First-principles data

We ran DFT (PBEsol) on Mn2Cu2GeSb [No. 25] and found that its lattice constant a is 3.731 Å, its lattice constant b is 3.834 Å, its lattice constant c is 6.151 Å, its density is 8.142 g/cm³, its mean distance to the nearest neighbour is 2.525 Å and its shortest distance from Cu to its first shell of neighbours is 2.514 Å.
We ran DFT (PBE) on Li3CuB4C4 [No. 10] and found that its calculated smallest direct gap is 0.434 eV.
We ran DFT (PBEsol) on AlCu [P21/m] (+2% biaxial strain in the (010) plane, other dimensions held) and found that its density of states within about 0.2 eV of the Fermi level is 0.225 states/eV per atom and its mean in-plane stress, positive in tension is 4.700 GPa.
When InGa2AlSb4 [No. 160] (uniaxial strain ∥ [11-20]: -3%) is calculated with DFT (PBEsol), the energy relative to the unstrained cell is 6.408 meV/atom and the uniaxial stress, positive in tension is -2.291 GPa.
When MnZn [No. 221] is calculated with DFT (PBEsol), the net moment is 1.4 μB/atom.
We ran DFT (PBE) on Mo3CrN4 [No. 10] and found that its volume is 10 Å³/atom.
We ran MEAM (force field) on Mn3Fe3Ni4 [P4/mmm] (+2.4% uniaxial strain along [110]) and found that its volume is 12 Å³/atom.
When GaAlP2 [Pmc21] is calculated with PBE+D3, the volume is 21 Å³/atom.
We ran DFT (PBEsol) on BaAlSi [No. 187] ((0001) biaxial strain, ε∥ = -1.5%, ε⊥ = 0) and found that its density of states within about 0.2 eV of the Fermi level is 0.583 states/eV per atom, its mean Fermi velocity is 4.174 10⁵ m/s, its energy relative to the unstrained cell is 6.431 meV/atom and its mean in-plane stress, positive in tension is -2.546 GPa.
When BaPd5 [P6/mmm] is calculated with DFT-LDA, the lattice constant a is 5.434 Å, the lattice constant c is 4.292 Å, the density is 10.13 g/cm³, the mean distance to the nearest neighbour is 2.738 Å, the shortest distance from Pd to its first shell of neighbours is 2.658 Å and the longest distance from Pd to its first shell of neighbours is 2.717 Å. In experiments on BaPd5 (P6/mmm), a = 5.503, c = 4.351 Å (powder X-ray diffraction) and the density is 9.66 g/cm³ (CaCu5 type, X-ray density, X-ray powder diffraction).
We ran DFT (PBEsol) on MgSiNSb [No. 156] (uniaxial strain ∥ [0001]: +1%) and found that its lowest optical phonon at the zone centre (negative if imaginary) is 108.4 cm⁻¹.
When Mn5S4Se [Cm] is calculated with DFT (PBEsol), the density is 3.753 g/cm³, the mean distance to the nearest neighbour is 2.386 Å, the lattice constant a is 13.01 Å, the lattice constant b is 3.920 Å, the lattice constant c is 9.611 Å and the β of the conventional cell is 119.5 °.
When Ti2Ta2NbRu5 [P4/mmm] is calculated with SevenNet-0 (machine-learned potential), the energy of formation is -0.5 eV/atom.
We ran PET-MAD-S 1.6 (machine-learned potential) on Li5TaO5 [C2/m] (-0.75% uniaxial strain along [100]) and found that its energy relative to the unstrained cell is 0.270 meV/atom and its uniaxial stress, positive in tension is -1.193 GPa.
When YMn2O4 [C2/c] is calculated with DFT (PBE) (remark: not the ground state), the mean electron mass is 1.17 m_e.
We ran DFT (PBE) on Co2IrNiAs2 [No. 189] ((0001) in-plane biaxial strain of +2%) and found that its lattice constant a is 6.553 Å, its lattice constant c is 6.368 Å, its density is 10.91 g/cm³, its mean distance to the nearest neighbour is 2.396 Å, its shortest distance from Co to its first shell of neighbours is 2.449 Å and its longest distance from Co to its first shell of neighbours is 2.910 Å.
We ran PBE+U on Cs2CoF4 [No. 139] and found that its energy of formation is -2.7 eV/atom.
When Cd4Sn2S4TeSe [Amm2] is calculated with PET-OMAD-S (machine-learned potential), the volume is 23 Å³/atom.
We ran DFT (r2SCAN) on MnVO3F2 [No. 11] and found that its net moment is 0.6 μB/atom.
When W2SSe3 [No. 156] is calculated with PBE+D3(BJ) (remark: without LO-TO splitting), the top optical phonon is 412 cm-1.
When NbTi2MoC4 [No. 35] is calculated with MACE-MPA-0 (machine-learned potential), the shear modulus (Hill average) is 69.58 GPa and the Young's modulus (Hill average) is 194.1 GPa.
We ran DFT (PBE) on RuCoPdSi6 [I4mm] and found that its density of states at the Fermi level is 0.393 states/eV per atom.
We ran r2SCAN+D3(BJ) on nevskite (BiSe) and found that its calculated band gap is 0.0 eV.
When Cu2CdWO4 [No. 107] is calculated with DFT (PBEsol), the volume is 16 Å³/atom.
When Ga2Al2P3As [No. 6] ((100) in-plane biaxial strain of +3.6%) is calculated with DFT (PBEsol), the lowest optical phonon at the zone centre (negative if imaginary) is 77.01 cm⁻¹.
When RbAu [No. 221] ((001) in-plane biaxial strain of +0.75%) is calculated with DFT (PBE), the calculated band gap is 0.4 eV.
We ran B3LYP on SiGe [No. 25] ((001) in-plane biaxial strain of -1.5%) and found that its calculated band gap is 1.4 eV. When Si0.5Ge0.5 (alloy, amorphous) is measured, the optical gap is 1.43 eV (film, hydrogenated a-Si,Ge:H, about 50 at.% Ge, magnetron sputtered, Tauc plot).
When layered LiCoO2 [No. 166] ((0001) biaxial strain, ε∥ = +3%, ε⊥ = 0) is calculated with DFT (PBE) (remark: doubtful), the static permittivity is 22.
When Li2La2Ti3Se10 [No. 139] (at 4 GPa) is calculated with DFT (PBEsol), the lattice constant a is 4.944 Å, the lattice constant c is 28.34 Å, the density is 5.875 g/cm³, the mean distance to the nearest neighbour is 2.512 Å and the mean distance from the Se site to its first shell of neighbours is 2.477 Å.
When TaNbCN [No. 187] ((0001) in-plane biaxial strain of -1%) is calculated with DFT-LDA, the calculated band gap is 0.0 eV.
When Sn3SiO8 [No. 148] ((0001) in-plane biaxial strain of +0.5%) is calculated with MACE-MPA-0 (machine-learned potential), the volume is 10 Å³/atom.
When Mg2ZnCdO4 [No. 115] (uniaxial strain ∥ [110]: +1%) is calculated with PET-OMat-S (machine-learned potential), the volume is 13 Å³/atom.